According to LDA, MgZn4O5 (I-4m2, no. 119) ((100) biaxial strain, ε = -4.5%) has an orientationally averaged effective hole mass (harmonic average) of 0.589 m_e.
At the rigid-ion Morse (force field) level, Sr2TiSnO6 (Fm-3m) shows a mean atomic volume of 13 Å³ per atom.
At the rigid-ion Morse (force field) level, TiSi2O6 (C222, no. 21) (ε_[100] = +1%, uniaxial) shows an energy difference ΔE with respect to the unstrained lattice of 0.540 meV per atom and an axial stress under uniaxial loading (tensile positive) of 1.118 GPa.
According to PBE, Al2PAs (P3m1, no. 156) has a mean atomic volume of 22 Å³ per atom.
At the PBE level, Mn6AuAlC2 (P4/mmm) shows a magnetic moment of 1.1 μB/atom.
According to PBE, LiAgGeO3 (Pmm2, no. 25) (ε_[001] = -0.5%, uniaxial) has an energy difference ΔE with respect to the unstrained lattice of 0.041 meV per atom and an axial stress under uniaxial loading (tensile positive) of -0.123 GPa.
According to GW (G0W0@PBE), KHfAsCl2 (P-6m2, no. 187) has a calculated band gap of 1.7 eV.
According to PET-OMat-S (machine-learned potential), a 2D sheet of HfZrSe2Te2 (under an in-plane biaxial strain of +2.4%) has an energy difference ΔE with respect to the unstrained lattice of 9.541 meV per atom and an average in-plane stress (tensile positive) of 1.427 N/m.
In the lab, unstrained NaMnPO4 (Pnma) shows a volume of 11.46 Å³/atom (diffraction). According to r2SCAN, maricite sodium manganese(II) phosphate (Pnma, no. 62) ((100) biaxial strain, ε = -1%) (remark: not the ground state) has a mean atomic volume of 12 Å³ per atom.
According to PBE, ZrSiC2 (P3m1, no. 156) has a C33 of 321.5 GPa, a C44 of 2.86 GPa, a Poisson's ratio (Voigt–Reuss–Hill average) of 0.405 and an orientationally averaged effective hole mass (harmonic average) of 1.060 m_e.
According to LDA, Au3Zn (Pm-3m, no. 221) has a C44 of 50.47 GPa, a Poisson's ratio (Voigt–Reuss–Hill average) of 0.425, a polycrystalline longitudinal elastic wave velocity vl of 3.558 km/s, an aggregate shear-wave velocity VS of 1.285 km/s and a Debye temperature (elastic) of 172.5 K.
According to PBEsol, SnWO5 (Pmc21, no. 26) (remark: doubtful) has an orientationally averaged effective hole mass (harmonic average) of 2.496 m_e.
According to r2SCAN, InScO3 (C2/m, no. 12) (using the InGaO3 cell parameters) has an orientationally averaged effective hole mass (harmonic average) of 2.212 m_e.
At the optB88-vdW level, Li2NbBiO6 (R3) (+3% biaxial strain in the (0001) plane) shows an electron effective mass m* of 0.68 m_e.
According to MACE-MPA-0 (machine-learned potential), NiPt3Si4 (Pm, no. 6) ((001) biaxial strain, ε = +2.4%) has an energy difference ΔE with respect to the unstrained lattice of 11.75 meV per atom and an average in-plane normal stress (+ tensile, − compressive) of 5.205 GPa.
According to RPBE, Sr2HfRuO6 (I4/m) (-1% biaxial strain in the (100) plane) has a mean atomic volume of 13 Å³ per atom.
According to PBE+D3(BJ), 1T-HfSe2 (P-3m1) has a bulk modulus of 37 GPa.
According to PBEsol, Ag2GeS3 (Cc) (remark: doubtful: the gap is so narrow that the bands may be inverted) has an electron effective mass m* of 0.08 m_e.
According to PET-OMAD-S (machine-learned potential), InAlP2 (F-43m, no. 216) has a mean atomic volume of 23 Å³ per atom.
According to PET-OMat-S (machine-learned potential), MoAg (Cmmm) (-0.8% biaxial strain in the (100) plane) has a mean atomic volume of 16 Å³ per atom.
At the WC level, silver chromium diselenide (R3m, no. 160) (ferromagnetically ordered) (remark: doubtful: it includes the strain energy of another functional's geometry) shows an E_f of -0.3 eV atom⁻¹.
According to MACE-MPA-0 (machine-learned potential), Mn2SeTe (P4/mmm, no. 123) (remark: not the ground state) has a bulk modulus of 48 GPa.
According to PBEsol, Ag3Zn (Pm-3m) (on the lattice of Pt3Zn) has a wavenumber of the lowest-lying optical phonon at the Brillouin zone centre (negative if imaginary) of 132.0 cm^-1.
According to PBEsol, WMoN3F3 (Cm, no. 8) ((100) biaxial strain, ε = -1.2%) has a mean atomic volume of 15 Å³ per atom.